Co$_2$FeLa (R$\bar{3}$m) by optB86b-vdW -> total magnetic moment per atom 0.9 Bohr magnetons per atom
AuSr$_2$LiO$_4$ (P4/mmm) by SG4 -> CBM effective mass 1.04 m₀
AuAlS2 (I-42d) by r2SCAN+D3(BJ) -> volume per atom 20 Å³/atom
In$_4$SbP$_3$ (Cm) by r2SCAN -> highest zone-center phonon frequency of the computed cell 311.5 1/cm, mixing energy relative to InSb and InP in the P63mc structure 46.35 meV/atom
Al$_3$GaN$_4$ (R3m), at 8 gigapascals by evGW0@PBEsol -> computed E$_g$^dir 5.051 eV; vs measured: Al3GaN4 (alloy, P63mc): band gap 5.2 eV (film, doped, 295 K, photoluminescence)
MgNbI4 (R-3m), on the lattice of MgVI4 by r2SCAN+D3(BJ) -> lowest q = 0 optical phonon frequency ν$_{opt}$ (minus sign if imaginary) 18.66 1/cm
MnOsAl (P4/nmm), +2% uniaxial strain along [100] by HLE17 -> near-Fermi-level density of states (DOS, window half-width ≈ 0.2 eV) 0.988 states/eV per atom
Zr$_2$PbBaO$_6$ (Imm2) by PBEsol -> volume per atom 15 Å³/atom
PtMo$_2$Nb (P4/mmm) by TM -> volume per atom 16 Å³/atom
Li$_4$IClBr$_2$ (I$\bar{4}$) by r2SCAN+D3(BJ)-ATM (remark: doubtful) -> hole conductivity effective mass (directional harmonic mean) 1.837 m₀
AuNi$_5$ (P4/mmm) by HSE06 -> computed band gap 0.0 eV
Ti$_2$YN$_3$ (I4/mmm) by PBEsol -> incompressibility 224 GPa
Zn$_2$Be$_3$SeTe$_4$ (R3m), -0.75% [11$\bar{2}$0] uniaxial strain by r2SCAN -> volume per atom 24 Å³/atom
Ag$_3$V (Pm$\bar{3}$m), lattice fixed to that of VPd$_3$ by r2SCAN -> average nearest-neighbor distance 2.741 Å, ⟨d⟩ from the Ag site to its 12 NNs 2.741 Å
SnPdSb$_2$ (Cmmm) by PET-OMat-S (machine-learned potential) -> lowest q = 0 optical phonon frequency ν$_{opt}$ (minus sign if imaginary) 42.40 1/cm
Tl$_2$Ba$_2$O$_5$ (Ima2), +2.4% biaxial strain parallel to (001) by N12 -> volume per atom 18 Å³/atom; vs measured: unstrained Tl2Ba2O5 (Pnma): volume 18.17 Å³/atom (diffraction)